Computed values

tetragonal BeCaC (P4/nmm); HSEsol; ΔE_f: -0.05 eV/atom
3C-SiC; r²SCAN+rVV10; ΔE_f: -0.32 eV/atom; vs experimental value: formation enthalpy -65.3 kJ/mol, or -0.338 eV/atom (β, cubic, 298 K)
tetragonal AlBa3Te4Br (I4/mcm); r²SCAN+rVV10; ΔE_f: -1.78 eV/atom
La4Ti4O12NF (F-43m); r²SCAN+U; ΔE_f: -3.42 eV/atom
monoclinic Al3InMg2Te4Se4 (P2); r²SCAN+rVV10; ΔE_f: -0.86 eV/atom
orthorhombic NiHfB (Pnma); r2SCAN; ΔE_f: -0.63 eV/atom
monoclinic AgLi5O4 (C2/m); r2SCAN; ΔE_f: -1.60 eV/atom
hexagonal Cu3S4 (P6_3/m); r2SCAN; ΔE_f: 0.04 eV/atom
triclinic Mn6Ag7PoF42 (P-1); r²SCAN+U; ΔE_f: -2.05 eV/atom
orthorhombic ScYN2 (Pna2_1); r2SCAN; ΔE_f: -1.91 eV/atom
Co3TeO6 (R3); r²SCAN+U+rVV10; ΔE_f: -1.28 eV/atom
trigonal Dy2O2S (P-3m1); r2SCAN; ΔE_f: -3.56 eV/atom; vs experimental value: formation enthalpy -1762 kJ/mol (powder, average of compiled experimental values)